1. Sc3RhAl3Si2 in P-62m, Cd_Al, 1 in every 9 substituted: r2SCAN substitution energy 0.91 eV
2. K2CdSnS4 in C2, (100) face, 14.2 Å thick layer: MACE-MPA-0 (machine-learned potential) surface energy 0.22 J/m²
3. Al2B4N5As in Cm, neutral V_Al (site 2 of 2), cell size N_atoms = 24: HSE06 calculated gap between filled and empty levels 0.000 eV
4. Ti4Ta3NbC8 in P-1, neutral Nb_Ta (site 1 of 2), cell size N_atoms = 32: HSE06 density of states within about 0.4 eV of the Fermi level 0.244 states/eV per atom
5. Ti2Ni3Cu3 in R32, (10-10) face, 7.8 Å thick layer: LDA (remark: doubtful: it includes the strain energy of another functional's geometry) surface energy 2.70 J/m²
6. SrSn2Se3 in P-3m1, As_Se (next to 6 Sn), 1 in every 12 substituted: LDA (remark: doubtful: it includes the strain energy of another functional's geometry) substitution energy 1.24 eV
7. ZrRhSn in P-62c: optB88-vdW density of states within about 0.4 eV of the Fermi level 0.423 states/eV per atom
8. cubic barium zirconate, As_O, 1 in every 24 substituted: PBEsol0 (remark: doubtful) calculated widest gap near the Fermi level 1.864 eV; vs experimental value: undoped BaZrO3 (cubic perovskite, Pm-3m): band gap 4.74 eV (UV-visible transmittance)
9. Ca4MgSe5 in R-3m, neutral Mg_Ca (site 2 of 2), cell size N_atoms = 30: r2SCAN calculated widest gap near the Fermi level 2.619 eV, calculated gap between filled and empty levels 2.619 eV
10. MnAl2Si in P63/mmc, Sn_Al, 1 in every 16 substituted: PBEsol density of states within about 0.4 eV of the Fermi level 0.423 states/eV per atom
11. Zr4I4Br3Cl in P1: r²SCAN+D3(BJ) (remark: doubtful) electron effective mass 0.88 electron masses
12. Na4PtO4 in I4/m: PBEsol volume 13.2 Å³ per atom
13. Ti2MnTe6 in P-3m1, neutral Mn_i, cell size N_atoms = 36: HSE06 (remark: doubtful) net spin moment of the cell 16.15 μB, largest spin moment on one atom 4.290 μB
14. Mg2IrInO6 in R3: TASK (remark: not the ground state) largest spin moment on one atom 1.226 μB
15. NiAuIn4 in P4/mmm, neutral Ni vacancy, 24-atom cell: HSE06 density of states within about 0.4 eV of the Fermi level 0.344 states/eV per atom
16. RhPt2 in I41/amd, (001) surface, 17.4 Å film: r2SCAN mean distance to the nearest neighbour 2.723 Å, distance between the film's outermost nuclei 15.49 Å, shortest distance between two atoms 2.710 Å